We ran DD-RSH-CAM+SOC on a S substitutional on O (site 2 of 2) in LiLa₂AuO₂Te₂ (P4̄m2) (1 in 8) and found that its theoretical widest gap near the Fermi level is 2.190 eV and its theoretical gap between filled and empty levels is 2.190 eV.
When Ru substituting for Ti in rhombohedral BaTiO3 (R3m) (1 in 9) is calculated with PBEsol+DMFT, the largest lasting moment of a d shell in the paramagnet is 1.652 μB and the largest instantaneous moment of a d shell is 2.035 μB.
We ran PBEsol on the (101̄1) face of AlB2-type VB₂ (7.8 Å film) and found that its density of states within about 0.2 eV of the Fermi level is 0.366 states/eV per atom.
We ran PBEsol on Si substituting for P in monazite-type BiPO4 (P21/c) (1 in 4) and found that its substitution energy is 1.35 eV.
When an I substitutional on Te (next to 1 Be and 3 Hg) in BeHg₃Te₄ (Amm2) (1 in 16) is calculated with BEEF-vdW (remark: doubtful: it includes the strain energy of another functional's geometry), the substitution energy is -0.18 eV.
When the (001) face of ZrCo₄Ge₆ (I4̄2m) (8.5 Å film) is calculated with N12, the work function is 4.56 eV.
We ran r2SCAN+D4 on the (100) face of CaMgGa₃ (I4̄m2) (6.3 Å film) (remark: doubtful: the cells may differ in a second way, such as a distortion that only some of them made, so their differences needn't come from the stated change) and found that its density of states within about 0.2 eV of the Fermi level is 0.658 states/eV per atom.
When the (11-20) surface of K6O2Se (P-31m) (3.4 Å film) is calculated with HISS+SOC, the theoretical smallest direct gap is 1.830 eV.
When a (10-10) film of Ca2RhZn3 (about 9 Å thick (on the ordered crystal's own axes), with Y for the outermost Ca) is calculated with r2SCAN, the work function is 3.01 eV.
When the (001) face of NbRuP (Pnma) (3.6 Å film) is calculated with BEEF-vdW, the density of states within about 0.2 eV of the Fermi level is 1.069 states/eV per atom.
We ran r2SCAN on the (100) face of TlGaSe₂ (I4/mcm) (15.9 Å film) and found that its theoretical smallest direct gap is 1.029 eV.
When Ta₅NbMo₆ (Immm) is calculated with r2SCAN, the volume is 16.6 Å³ per atom.
When the (100) face of BaAgSeF (P4/nmm) (4.3 Å film) is calculated with HSE06+BSE, the binding energy of the lowest direct exciton is 1.390 eV and the energy of the lowest bright exciton is 0.698 eV.
We ran OFR2 on a neutral vacancy on the Sn sublattice (site 4 of 4) in ordered SnS₁.₇₅Te₀.₂₅ (Pm) (24-atom cell) and found that its density of states within about 0.4 eV of the Fermi level is 0.079 states/eV per atom.
We ran PBEsol on the (001) surface of In2SnBr2I2 (C2/m) (15.0 Å film) and found that its electron affinity is 3.40 eV.
We ran rigid-ion Morse (force field) on the (010) surface of Al2O3 (C2/c) (11.5 Å film) and found that its surface energy is 2.32 J/m². When Al2O3 (phase not stated) is measured, the mean surface energy is 0.905 J/m² (polycrystal).
We ran r2SCAN on Sc₃AsS₂ (C2/m) and found that its elastic Debye temperature is 487.3 K.
When Sc2CuAg3Al6 (P-6m2) is calculated with r2SCAN, the energy of formation is -0.26 eV per atom.
When the (110) face of TiNb₄Mo₅ (P4/mmm) (6.8 Å film) is calculated with HSE06, the theoretical band gap is 0.00 eV.
We ran PET-OMat-S+D3(BJ) (machine-learned potential) on a neutral vacancy on the In sublattice (site 3 of 5) in In₅GaP₆ (P3m1) (36-atom cell, from the pure elements) and found that its defect formation energy is 4.06 eV.
We ran r2SCAN on the (0001) face of MnPt₃Sb₈ (R3̄) (3.7 Å film) (remark: not the ground state) and found that its spin polarisation near the Fermi level is -6.24 % and its largest spin moment on one atom is 3.586 μB.
When an As substitutional on O in BaAlBO₃F₂ (P6̄2c) (1 in 18) is calculated with r2SCAN+D3(BJ)-ATM, the theoretical widest gap near the Fermi level is 2.878 eV and the theoretical gap between filled and empty levels is 1.571 eV. In experiments on undoped BaAlBO3F2 (P-62c), the optical gap is 7.52 eV (UV absorption edge).
We ran r2SCAN+SOC on a Se substitutional on C in V₂GaC MAX phase (1 in 8) (remark: doubtful: it includes the strain energy of another functional's geometry) and found that its substitution energy is 4.06 eV.
We ran MACE-MPA-0 (machine-learned potential) on Ti₂N (P3̄1m) and found that its lowest optical phonon at the zone centre (negative if imaginary) is 158.1 cm⁻¹.